Computed values

We ran AM05 on NbSc₂LiO₆ (space group R3, rhombohedral) and found that its calculated smallest direct gap is 3.938 eV.

When Pb₄Cs₄I₃Cl₉ (space group Pm, monoclinic) (+3% biaxial strain in the (100) plane, other dimensions held) is calculated with M05-2X, the calculated smallest direct gap is 5.998 eV.

We ran mBEEF on Ca2CdO3 (space group P-3m1) (on the lattice of Ca2MgO3) and found that its calculated smallest direct gap is 3.833 eV.

When auric chloride (space group P2₁/c, monoclinic) is calculated with evGW@r²SCAN, the calculated smallest direct gap is 4.042 eV and the median energy of the optical transitions is 9.130 eV.

When K3BSb2 (space group C2/c) (on the lattice of K3BAs2) is calculated with HSE12, the calculated smallest direct gap is 2.111 eV.

We ran DFT-LDA on C18H10Te2 (space group P21/c) and found that its calculated smallest direct gap is 1.865 eV.

We ran DD-r²SCANH on C10H10Cl2CdN6O2 (space group P-1) and found that its calculated smallest direct gap is 5.510 eV.

We ran DFT-LDA on CaAg2S2 (space group P-3m1) and found that its calculated smallest direct gap is 0.611 eV.

We ran SCAN on Ga₂InTeSe₂ (space group P3m1, trigonal) and found that its calculated smallest direct gap is 0.503 eV.

We ran r2SCAN meta-GGA on VSc₂PO₈ (space group I4̄m2, tetragonal) (at 1.5 GPa) and found that its calculated smallest direct gap is 3.184 eV. In experiments on ScV0.5P0.5O4 (alloy, I41/amd) at ambient pressure, the band gap is 3.46 eV (295 K, diffuse reflectance).

We ran HSE06 hybrid DFT on Mg4SnSe5 (space group R-3m) (+1.12% shear strain between [0001] and [11-20]) and found that its calculated smallest direct gap is 1.995 eV and its hole mass (harmonic mean over directions) is 0.610 m_e.

We ran HISS on Zn₄S₂SeTe (space group Pm, monoclinic) and found that its calculated smallest direct gap is 2.038 eV.